Calculated properties

GdCuHg6Zn8Se8S8 in Cm by r2SCAN+rVV10 → computed bandgap 0.55 eV
Nb₂SnB₃ in Cmmm by r2SCAN meta-GGA → volume per atom 12.9 Å^3/atom
ordered Na₂CuSb₀.₅P₀.₅ in Amm2 by an optimally tuned hybrid with spin-orbit coupling → computed bandgap 1.47 eV
Zr₃Ga₂N₂ in R-3m by r2SCAN meta-GGA → ΔHf -1.17 eV/atom
orthorhombic OsB₂ by r2SCAN+rVV10 → ρ 12.88 g/cm3, ΔE vs. competing phases -2 meV per atom, cohesive energy 7.29 eV/atom, N(EF) 0.18 per eV per atom; vs observed: density = 12.828 g/cm³ (X-ray)
MnIrTe in F-43m by r2SCAN meta-GGA → ΔHf -0.27 eV/atom
Ni₆RhZn₃Ga₂ in P1, (001) slab, NM calculation by r2SCAN meta-GGA → specific surface energy 1.64 J/m^2
AlSi3N in Cc by r2SCAN meta-GGA → bulk modulus 115 GPa
K₂MoO₄ in C2/m by DD-r2SCANH with spin-orbit coupling → computed bandgap 8.09 eV
K2Cd3Te4 in Pnma, neutral Cd vacancy by r2SCAN+rVV10 → change in total supercell magnetisation on introducing a vacancy 0.00 μ_B
La₂TiVO₆ in P2₁/c, (010) slab by r2SCAN meta-GGA → specific surface energy 1.34 J/m^2
Mg₂TaN₃ in P2₁/c by DFT (PBEsol) → ΔHf -1.21 eV/atom
CuO in P-1 by r2SCAN+U+rVV10 → volume per atom 10.2 Å^3/atom; vs observed: CuO (C2/c): volume = 10.13 Å³/atom (diffraction)
Heusler Co₂TaAl, (331) slab by r2SCAN meta-GGA → vacuum work function 4.50 eV
NaNi₂CoO₄ in P2₁/m by r2SCAN+U+rVV10 → magnetic moment 0.00 μB/atom
Ba₂Zn(BO₃)₂ in C2/m by r2SCAN meta-GGA → volume per atom 12.6 Å^3/atom; vs observed: Ba2Zn(BO3)2 (Pca21): volume = 15.12 Å³/atom (diffraction)
RaSnO3 in P63/mmc by HSE06 hybrid DFT → computed Eg^dir 3.23 eV
MgBeSe₂ in I-42d by HSE06 hybrid DFT → computed Eg^dir 3.65 eV, computed Eg^SOC 3.52 eV, ρ 3.72 g/cm3, ΔE vs. competing phases 45 meV per atom
KBiO₃ in P-31c by HSE06 hybrid DFT → volume per atom 17.1 Å^3/atom
VRu₃Ir₃ in P6₃/m, (0001) slab by r2SCAN meta-GGA → specific surface energy 2.75 J/m^2
RhOs3Te8 in R-3 by r2SCAN meta-GGA → ΔHf -0.20 eV/atom
KBa₃SbTe₂ in Cc, neutral point defect V_Te by r2SCAN+rVV10 → change in total supercell magnetisation on introducing a vacancy 0.00 μ_B
SrSiAs₂ in I-42d by r2SCAN meta-GGA → magnetic moment 0.00 μB/atom
SnTa₂TeO₁₀ in P1 by r2SCAN meta-GGA → computed bandgap 2.97 eV
CaRhTe₃ in P2₁/c by r2SCAN meta-GGA → volume per atom 28.6 Å^3/atom
Mg₂ZnTe₃ in Cmc2₁, point defect Cr_Mg by r2SCAN, against HSE06's band edges → depth of the donor charge transition level from the CBM 2.37 eV, acceptor transition level relative to the valence band maximum 1.68 eV, Cr defect level depth (deepest level) 1.28 eV
NbPtAl in F-43m, compare: mixture by RPBE against the same mixture relaxed again → E_RPBE(compound) − E_RPBE(competing-phase mixture) 43 meV per atom
Ti₂TcAl in P4/mmm, (102) slab by r2SCAN meta-GGA → vacuum work function 4.51 eV
InGaTeO₆ in P321 by r2SCAN meta-GGA → shear modulus μ 90 GPa, elastic modulus (E) 234 GPa
ZnAlAsS in Cc by r2SCAN meta-GGA → ρ 3.91 g/cm3, ΔE vs. competing phases 24 meV per atom, cohesive energy 3.49 eV/atom
HfTa2N2Se2 in P-3m1 by r2SCAN meta-GGA → bulk modulus 67 GPa
Rb₈Sr₈BiV₇O₃₂ in P1, element: O by r2SCAN meta-GGA → energy to create one oxygen vacancy on a crystal facet 0.03 eV